Calculated properties

Calculations on the Mg-Pt-In compound MgPt₂In in I4/mmm with DFT (r2SCAN) yield a density of states within about 0.2 eV of the Fermi level of 0.229 states/eV per atom, a mean Fermi velocity of 10.80 10⁵ m/s, a Drude plasma energy (mean over directions) of 6.962 eV, a Drude plasma energy (in the basal plane) of 5.595 eV, a Drude plasma energy (along c) of 9.100 eV and a resistivity times mean free path, ρλ (mean over directions) of 12.34 10⁻¹⁶ Ω m².
With hybrid DFT (HSE06), we obtain for ScZn2Ge in P4/mmm a lowest optical phonon at the zone centre (negative if imaginary) of 107.1 cm⁻¹.
Calculations on 2H-tungsten diselenide in P6₃/mmc with SevenNet-l3i5+D3(BJ) (machine-learned potential) (remark: without LO-TO splitting) yield a top optical phonon of 311 cm-1. As measured, WSe2 (P63/mmc) has a highest zone-centre phonon of 310 cm⁻¹ (resonant Raman scattering).
With PBEsol+DMFT, we obtain for the Ir-Rh-Zn compound IrRh₂Zn in I4/mmm a largest lasting moment of a d shell in the paramagnet of 0.073 μB, a largest instantaneous moment of a d shell of 1.233 μB and a mass enhancement of the quasiparticles of 1.102.